DFT results

Calculations on TaW2Mo [F-43m] with PET-OMat-S (machine-learned potential) (remark: without LO-TO splitting) yield an ω_max(Γ) of 221 cm^-1. Calculations on RbNaVO3 [Cmcm] with PBE+U yield a formation enthalpy of -2.29 eV/atom. With DFT-PBE, we obtain for PbCaVO4 [I4mm] a density of electronic states g(E) within roughly 0.2 eV on either side of the Fermi level of 0.276 states/eV per atom, a spin polarization near the Fermi level of 83.38 % and a maximum local spin moment of 0.788 Bohr magnetons. With rVV10, we obtain for VZrS2Te2 [P-6m2] a magnetization M of 0.10 Bohr magnetons per atom. Calculations on LiBeAs [P4/nmm] with HSE06@PBE yield a theoretical minimum direct band gap of 1.952 eV. Calculations on ordered Cd0.5Zn0.5Se [P-4m2] with AM05 yield a formation enthalpy of -0.57 eV/atom. Calculations on RbLiTa2O6 [Pmm2] with SCAN yield an electron band mass of 0.49 m_0. Calculations on MnCoSb2As2 [Pm] with MACE-MPA-0 (machine-learned potential) yield a lowest zone-center optical phonon frequency (negative if imaginary) of 93.55 cm^-1. Calculations on BiTaTe4 [Pmn21] (-1.6% biaxial strain in the (001) plane) with CHGNet 0.3.0+D3(BJ) (machine-learned potential) yield an average volume per atom of 29.4 Å^3/atom. Calculations on HfW2MoN4 [P-6m2] (+1.5% uniaxial strain along [0001]) with SevenNet-l3i5 (machine-learned potential) yield an E(ε) − E(0) of 4.067 meV/atom and an axial stress under uniaxial loading (tensile positive) of 8.158 GPa. With DFT-r2SCAN, we obtain for PbZn3Se2Te2 [Pm] (on the lattice of HgZn3Se2Te2) a theoretical band gap of 0.58 eV. With DFT-PBE, we obtain for TiTaRu2 [P4/mmm] a density of electronic states g(E) within roughly 0.2 eV on either side of the Fermi level of 0.827 states/eV per atom and a ⟨vF⟩ of 2.989 10⁵ m/s. Calculations on Hg2PI [R3m] with PBE+D3(BJ) yield an average volume per atom of 31.8 Å^3/atom. With r2SCAN+D3(BJ), we obtain for NbSnReWS8 [Pmm2] an average volume per atom of 19.5 Å^3/atom. With RPBE, we obtain for BaAl2ZrO6 [R32] a theoretical minimum direct band gap of 3.140 eV. Calculations on ScAuH2F2 [R3m] with vdW-DF-cx yield a theoretical band gap of 0.00 eV. Calculations on Zr4PtSi3 [Pm] with DFT-PBE yield a ρ of 7.235 g/cm^3, an average nearest-neighbour interatomic distance of 2.633 Å, a unit-cell parameter a of 5.385 Å, a lattice parameter b of 3.827 Å, a unit-cell edge length c of 7.174 Å and a β (conventional cell) of 90.08 °. With DFT-PBEsol, we obtain for TiVO4 [P-421m] ([001] axis strained uniaxially by -2%) a theoretical band gap of 0.00 eV. Calculations on a sheet of GeBi2SeTe3 with DFT-PBE (remark: doubtful) yield a conduction band minimum below the vacuum level of 5.24 eV. Calculations on PbNiHfO4 [I4mm] with rVV10 yield an average volume per atom of 13.1 Å^3/atom. Calculations on Zn4Te3O [Cm] with HSE06@PBE yield a theoretical band gap of 1.80 eV. With DFT-HSE06, we obtain for Sc2Ge2Se5 [P-3m1] a theoretical band gap of 1.20 eV. Calculations on LuIn2Bi2As [P-6m2] with SCAN yield a density of electronic states g(E) within roughly 0.2 eV on either side of the Fermi level of 0.061 states/eV per atom. With DFT-r2SCAN, we obtain for MgGeNBi [P3m1] a lowest zone-center optical phonon frequency (negative if imaginary) of 91.25 cm^-1. Experimentally, AlSb (F-43m) has a volume of 28.86 Å³/atom (diffraction). With PET-OMat-S (machine-learned potential), we obtain for AlSb an average volume per atom of 30.2 Å^3/atom. With DFT-PBEsol, we obtain for Mn3Sn [P63/mmc] (-0.8% isotropic strain within the (0001) plane) a unit-cell parameter a of 5.323 Å, a unit-cell edge length c of 4.268 Å, a ρ of 8.993 g/cm^3, an average nearest-neighbour interatomic distance of 2.483 Å, a minimum distance from Sn to its nearest neighbors of 2.665 Å and a distance from Sn to its farthest first-shell neighbor of 2.712 Å. Calculations on YSc3AlN5 [Cm] ((010) in-plane biaxial strain of +1%, no out-of-plane cell relaxation) with DFT-PBEsol (remark: doubtful) yield a distance from N to its farthest first-shell neighbor of 2.473 Å. Calculations on L12 Ni3Fe [Pm-3m] with DFT-r2SCAN (remark: doubtful: it includes the strain energy of another functional's geometry) yield a total-energy difference E − E_R-3m of -118.2 meV/atom. Calculations on ordered V2Ga0.5Al0.5B2 [Cmmm] with MACE-MPA-0 (machine-learned potential) yield a formation enthalpy of -0.62 eV/atom. Calculations on ordered MoSe1.5Te0.5 [P3m1] with PBE+D3(BJ) yield a hole eff. mass (directional harmonic avg.) of 1.153 m_0. With DFT-PBEsol, we obtain for Ti3Co3Ge2Si [P-6] (-1% isotropic strain within the (0001) plane) an average volume per atom of 12.9 Å^3/atom. With DFT-PBE, we obtain for Na4SiCS6 [C2] (remark: doubtful) a hole eff. mass (directional harmonic avg.) of 1.766 m_0.